Calculated properties

[HSE06] Ga2Se3 (P61): theoretical minimum direct band gap = 1.955 eV [lab value: Ga2Se3 (α, sphalerite, F-43m): smallest direct gap 2.1 eV]
[PET-OMAD-S (machine-learned potential)] ε-Cu3Sn (Pmmn), +2.4% uniaxial strain along [010], other dimensions held: E_strained − E_unstrained = 3.831 meV/atom, stress along the uniaxial loading direction (positive for tension) = 3.507 GPa
[BLYP] KNaBa2Br6 (R3) (remark: doubtful: it includes the strain energy of another functional's geometry): ΔEf = -2.26 eV/atom
[PBEsol] BaSCl (C2/m) (remark: doubtful: two programs disagree under PBEsol): hole conductivity effective mass (directional harmonic mean) = 2.437 mₑ
[MVS] ZnIrF6 (P-31c): theoretical Eg = 0.62 eV
[PET-OMat-S (machine-learned potential)] fergusonite LaNbO4 (C2/c): average volume per atom = 14.5 A^3/atom [lab value: volume 13.95 Å³/atom (diffraction)]
[PBEsol+DMFT] Nb5Ni (Cmmm): maximum PM-phase persistent d-shell moment = 0.137 μB, maximum instantaneous local moment of a d shell = 1.751 μB, quasi-particle mass in units of the bare band mass = 1.172
[LDA] CHF3 (P63), at 8 GPa: theoretical Eg = 9.90 eV